DFT results

We ran HSE06 on K2CdZr(C2O4)4·8H2O in I-4 and found that its theoretical band gap is 4.73 eV.
When C8H10N2O7S in P-1 is calculated with r2SCAN+rVV10 shifted to the HSE06 gap, the refractive index for 589 nm light polarised at an angle of 25° to the a-axis is 1.55, the index of refraction at 589 nm almost perpendicular to the ab-plane is 1.81 and the refractive index at 589 nm for light polarized at 5° to b is 1.85.
When Mn3RhV4 in P4/mmm, No. 123 is calculated with r2SCAN, the enthalpy of formation is -0.23 eV atom⁻¹.
We ran r2SCAN+rVV10 on As2GeK2 in Ibam, No. 72 and found that its barycentre of the filled part of the As 4s band referenced to the valence band edge E_v is -9.88 eV, its per-atom electron population of the occupied As(4p) states is 4.0 and its barycentre of the filled part of the As 4p band referenced to the valence band edge E_v is -1.83 eV.
When MoRu4Zr5 in P4/mmm, No. 123 is calculated with r2SCAN, the real relative permittivity (n² − k²) at 633 nm is 1.7 and the imaginary part of the dielectric function at 633 nm is 25.
We ran r2SCAN+rVV10 on C5H8LiNO4 in P212121 and found that its mean atoms-in-molecules (AIM) basin volume for Li is 3.0 Å³, its mean atoms-in-molecules (AIM) basin volume for C is 7.0 Å³, its mean atoms-in-molecules (AIM) basin volume for O is 17.3 Å³, its mean atoms-in-molecules (AIM) basin volume for N is 14.0 Å³ and its mean atoms-in-molecules (AIM) basin volume for H is 4.6 Å³.
When AuGeLa3 in P-1, No. 2 is calculated with r2SCAN, the electric field gradient (EFG) V_zz at germanium nuclei is 7.26 ×10²¹ V/m², the asymmetry parameter η of the Ge EFG tensor is 0.34, the modulus of the germanium nuclear quadrupole coupling e²Qq/h is 34.4 MHz and the highest-frequency Ge NQR line is 5.68 MHz.
We ran r2SCAN+U on AgCu2F9Rb3 in P-1, No. 2 and found that its theoretical smallest direct band-gap energy E_g,dir is 0.80 eV.
We ran r2SCAN on B2CoTa in Pnma, No. 62 and found that its C44 is 230 GPa, its C55 is 165 GPa and its C66 is 222 GPa.
We ran r2SCAN on Ba2Be2P4U in C2/m, No. 12 and found that its DOS-weighted average of E − E_F over occupied P 3p states is -3.02 eV.
We ran r2SCAN+rVV10 on Cl5NbRb2S in I4mm, No. 107 and found that its band gap pressure coefficient is -65.0 meV/GPa, its theoretical volumetric deformation potential of the energy gap is 1.22 eV, its theoretical change in the smallest direct energy gap per unit volumetric strain is 1.29 eV and its bulk modulus (K) is 18.7 GPa.
We ran r2SCAN on Cl3PdTl in Pm-3m, No. 221 and found that its per-atom electron population of the occupied Tl(6s) states is 2.0, its barycentre of the filled part of the Tl 6s band referenced to the valence band edge E_v is -3.70 eV, its per-atom electron population of the occupied Tl(6p) states is 0.7, its per-atom electron population of the occupied Pd(4d) states is 8.7, its barycentre of the filled part of the Pd 4d band referenced to the valence band edge E_v is -2.39 eV and its per-atom electron population of the occupied Cl(3p) states is 5.4.
We ran HSE06 on AuHfN in R-3m, No. 166 and found that its theoretical band gap is 0.10 eV.
When C8H5Cl2NO2S4 in P-1, No. 2 is calculated with r2SCAN+rVV10, the enthalpy of formation is -0.12 eV atom⁻¹.
When CLa2O7Si in P-1, No. 2 is calculated with r2SCAN, the mean Bader effective charge Q_B of La is 2.28 e, the mean Bader effective charge Q_B of Si is 3.30 e, the mean Bader effective charge Q_B of C is 2.40 e and the mean Bader effective charge Q_B of O is -1.46 e.
When LaNi2Ga in R-3m is calculated with r2SCAN, the per-atom electron population of the occupied Ga(4s) states is 1.2, the DOS-weighted average of E − E_F over occupied Ga 4s states is -7.21 eV, the per-atom electron population of the occupied Ga(4p) states is 2.5 and the DOS-weighted average of E − E_F over occupied Ga 4p states is -2.90 eV.
When C2H3KN10O3 in P2_1/c, No. 14 is calculated with r2SCAN+rVV10, the volume per atom is 11.2 Å³ per atom. Experimentally, it has a volume of 11.70 Å³/atom (170 K, diffraction).
We ran r2SCAN on Au2BiPd5 in I4/mmm, No. 139 and found that its electronic density of states N(E_F) with SO coupling is 0.53 per eV per atom.
We ran r2SCAN+U+rVV10 on Cl6FeGa in Cm, No. 8 and found that its theoretical band gap is 2.52 eV.
We ran r2SCAN+rVV10 on CuTe3 in R-3m, No. 166 and found that its unscreened Drude plasma energy is 7.03 eV, its smallest principal Drude plasma energy ħω_p is 6.19 eV, its lowest volume plasmon energy E_p is 17.47 eV, its plasmonic FOM (−Re ε/Im ε) at 633 nm is 2.4, its solar energy absorption of an opaque layer is 14 % and its daylight transmittance of a 10 nm film is 21 %.
We ran r2SCAN on HfNPtTi2 in P4/mmm, No. 123 and found that its enthalpy of formation is -1.31 eV atom⁻¹.
When C16H20N2O2 in P1, No. 1 is calculated with r2SCAN+rVV10, the density of states effective mass for electrons is 9.6 m_e, the effective density of states in the conduction band at 300 K is 7.5e+20 cm⁻³, the ΔE to next CB is 0.01 eV, the hole mass is 20 m_e, the hole DOS mass m_dh is 9.7 m_e and the effective valence band density of states (300 K) is 7.5e+20 cm⁻³.
We ran r2SCAN on InTl4Y5 in P4/mmm, No. 123 and found that its nearest-neighbour Y–In distance is 3.26 Å and its nearest-neighbour Y–Tl distance is 3.27 Å.
We ran r2SCAN+rVV10 on the 99Ru nuclear gamma resonance (NGR) spectrum of La6RuTe5 in C2/m, No. 12 and found that its δ_IS (Ru, rel. to Ru metal) is 0.49 mm/s, its e²qQ for Ru is -0.05 mm/s, its electric field gradient (EFG) V_zz at ruthenium nuclei is -0.66 ×10²¹ V/m² and its asymmetry parameter η of the Ru EFG tensor is 0.50.
We ran r2SCAN on Sc2VB6 in P6/mmm and found that its net spin moment is 0.00 μ_B/atom.
We ran r2SCAN on FePdAl2 in P4/mmm and found that its bulk resistivity times mean free path along the axis where the product is largest is 49.3 ×10⁻¹⁶ Ω m².
When MoPt2-type Pt2V is calculated with r2SCAN, the net spin moment is 0.00 μ_B/atom.
We ran r2SCAN shifted to the HSE06 gap on As2Cd2KPZn2 in R-3m, No. 166 and found that its theoretical absorption edge offset above E_g is 0.06 eV, its direct absorption onset at α = 10 μm⁻¹ is 2.05 eV, its direct optical absorption coefficient α at λ = 589 nm is 13 per μm and its ideal solar cell efficiency for a 0.5 μm thick absorber with direct absorption only is 27.4 %.
When CuY5 in P4/mmm, No. 123 is calculated with r2SCAN, the largest local spin moment inside an integration sphere is 0.29 Bohr magnetons.
We ran r2SCAN on CCaNiRh2 in P4/mmm, No. 123 and found that its Drude plasma energy ħΩ_p is 2.76 eV, its √⟨v_F²⟩ is 5.61 ×10⁵ m/s, its λ × ρ_0 is 40.3 ×10⁻¹⁶ Ω m², its minimum unscreened plasma frequency is 2.25 eV, its max. plasma freq. is 2.99 eV and its electrical resistivity times electron mean free path (ρ·λ) for transport along the best axis is 34.5 ×10⁻¹⁶ Ω m².
We ran r2SCAN+rVV10 on Cl4CuRb2 in P4/mmm, No. 123 and found that its ΔE to next VB (same spin) is 0.53 eV.
When AgBr4CaNa in Imma, No. 74 is calculated with r2SCAN+rVV10 shifted to the HSE06 gap, the refractive index for 589 nm light polarised parallel to the a-axis is 1.81, the b-axis refractive index at 589 nm is 1.84 and the n_c(589 nm) is 1.83.